{"compound": "1T-PdSe2", "space_group": "P-3m1, No. 164", "system": "sheet, 3 layers", "method": "DFT (LDA)", "work function [eV]": 5.3, "lab value": "PdSe2 (puckered pentagonal layered, Pbca): work function 4.88 eV (film, 20 layers, Kelvin probe force microscopy)"}
{"compound": "NiCu2Zn3", "space_group": "P-3m1", "system": "(10-10) surface, 7.1 Å film", "method": "r2SCAN+rVV10", "work function [eV]": 4.7}
{"compound": "WReSe4", "space_group": "Pmmn", "system": "sheet, 1 layer", "method": "optB86b-vdW", "work function [eV]": 4.4}
{"compound": "monoclinic Cu3Pd2Y2(1 0 0)", "space_group": "C2/m, No. 12", "system": "4.4 Å film", "method": "DFT (r2SCAN)", "work function [eV]": 3.2}
{"compound": "Ti3Sn2N5", "space_group": "C2/m", "system": "(100) surface, 20.0 Å film", "method": "DFT (LDA)", "work function [eV]": 4.2}
{"compound": "Y3Zn2Al3", "space_group": "Cmcm", "system": "(010) surface, 10.5 Å film", "method": "hybrid DFT (HSE06)", "work function [eV]": 3.3}
{"compound": "LiO3", "space_group": "Imm2", "system": "(100) surface, 8.2 Å film", "method": "DFT (PBEsol)", "work function [eV]": 5.3}
{"compound": "hexagonal CuMgSb(10-10)", "space_group": "P6_3mc, No. 186", "system": "7.5 Å film", "method": "DFT (PBEsol)", "work function [eV]": 4.3}
{"compound": "ScNiP", "space_group": "Pnma", "system": "(001) surface, 14.0 Å film", "method": "TASK", "work function [eV]": 2.0}
{"compound": "orthorhombic RuTi2(0 1 0)", "space_group": "Cmcm, No. 63", "system": "13.2 Å film", "method": "DFT (PBEsol)", "work function [eV]": 4.5}
{"compound": "tetragonal Al4NiPtRu2(1 1 0)", "space_group": "P4mm, No. 99", "system": "8.5 Å film", "method": "hybrid DFT (HSE06)", "work function [eV]": 4.9}
{"compound": "trigonal O6PdPtSr(11-20)", "space_group": "P312, No. 149", "system": "10.4 Å film", "method": "mBEEF", "work function [eV]": 6.8}
{"compound": "HfPdIn", "space_group": "P-62m", "system": "(10-10) surface, 6.6 Å film", "method": "DFT (PBEsol)", "work function [eV]": 4.2}
{"compound": "In2Se", "space_group": "Cmcm", "system": "(001) surface, 12.0 Å film", "method": "hybrid DFT (HSE06)", "remark": "doubtful", "work function [eV]": 4.1}
{"compound": "tetragonal ordered Hf0.5Ti0.5Ag(1 1 0)", "space_group": "P4mm, No. 99", "system": "4.7 Å film", "method": "r2SCAN+SOC", "work function [eV]": 4.1}
{"compound": "hexagonal CaSiZn(11-20)", "space_group": "P6_3/mmc, No. 194", "system": "6.3 Å film", "method": "DFT (r2SCAN)", "work function [eV]": 4.1}
{"compound": "NiSi2Ti", "system": "(100) film, about 11 Å thick (on the ordered crystal's own axes), with Zr for the outermost Ti", "method": "DFT (r2SCAN)", "work function [eV]": 4.2}
{"compound": "tetragonal Pt4V(1 1 0)", "space_group": "I4/m, No. 87", "system": "13.0 Å film", "method": "BEEF-vdW", "work function [eV]": 5.3}
{"compound": "Ta", "space_group": "P63/mmc", "system": "(0001) surface, 13.7 Å film", "method": "DFT (PBEsol)", "work function [eV]": 3.4, "lab value": "Ta (Im-3m): work function 4.07 eV (thermionic emission)"}
{"compound": "orthorhombic FeLa2RuSi4(0 1 0)", "space_group": "Amm2, No. 38", "system": "8.4 Å film", "method": "DFT (r2SCAN)", "remark": "doubtful", "work function [eV]": 3.7}
{"compound": "tetragonal Si2TaZr2(1 0 0)", "space_group": "P4/mbm, No. 127", "system": "6.8 Å film", "method": "r2SCAN+SOC", "work function [eV]": 3.7}
{"compound": "Pt2AuAg8", "space_group": "C2/m", "system": "(001) surface, 12.2 Å film", "method": "HSEsol", "work function [eV]": 4.5}
{"compound": "orthorhombic S4TaW", "space_group": "Pmmn, No. 59", "system": "sheet, 3 layers", "method": "r2SCAN+D3(BJ)", "work function [eV]": 6.0}
{"compound": "orthorhombic CuNi2Ti(1 0 0)", "space_group": "Pmmn, No. 59", "system": "6.3 Å film", "method": "AM05", "work function [eV]": 4.4}